## ordered Mg0.125Cd0.875S in P3m1
DFT-HSE06 results
mean electron effective mass: 0.19 electron masses

## BaSb2Te4 in R-3m
DFT-HSE06 results
calculated band gap: 0.71 eV

## Sc6AsP2Se3 in C2/m
DFT-PBEsol results
density of states within about 0.4 eV of the Fermi level: 0.386 states/eV per atom
shear modulus (Hill average): 61.99 GPa
Young's modulus (Hill average): 153.5 GPa
highest zone-centre vibration of the computed cell: 312.9 cm⁻¹
energy of mixing from Sc2AsSe and Sc2PSe in the P4/mmm structure: -1.187 meV/atom
Poisson's ratio (Hill average): 0.238

## ZrOHI in R-3m, on the lattice of ThOHI
r2SCAN+D3(BJ) results
lowest optical phonon at the zone centre (negative if imaginary): -154.8 cm⁻¹

## 1T-VSe2 in P-3m1
rVV10 results
lowest optical phonon at the zone centre (negative if imaginary): 135.5 cm⁻¹

## HgCd2S2Se in I-4m2
DFT-r2SCAN results
remark: without LO-TO splitting
highest zone-center phonon frequency: 275 cm⁻¹

## IrLaMgGe2 in I-4m2
r2SCAN-L results
formation energy: -0.70 eV per atom

## ordered Sn0.3Ge0.6Si0.1 in R3m
rev-vdW-DF2 results
density of states within about 0.2 eV of the Fermi level: 0.070 states/eV per atom

## Zr2AuAg in Cmmm
PET-OMat-S (machine-learned potential) results
volume: 19.7 Å³ per atom

## CdAuI3 in C2/m
rVV10 results
density: 6.428 g/cm³
mean distance to the nearest neighbour: 2.844 Å
lattice constant a: 18.29 Å
lattice constant b: 4.467 Å
lattice constant c: 8.896 Å
β of the conventional cell: 101.2 °

## LaRbSe2 in R-3m
DFT-PBEsol results
remark: without LO-TO splitting
highest zone-center phonon frequency: 164 cm⁻¹

## PbSb2O6-type SrSb2O6
HSE03 results
calculated band gap: 4.50 eV
experiment: band gap 5.0 eV (powder, optical)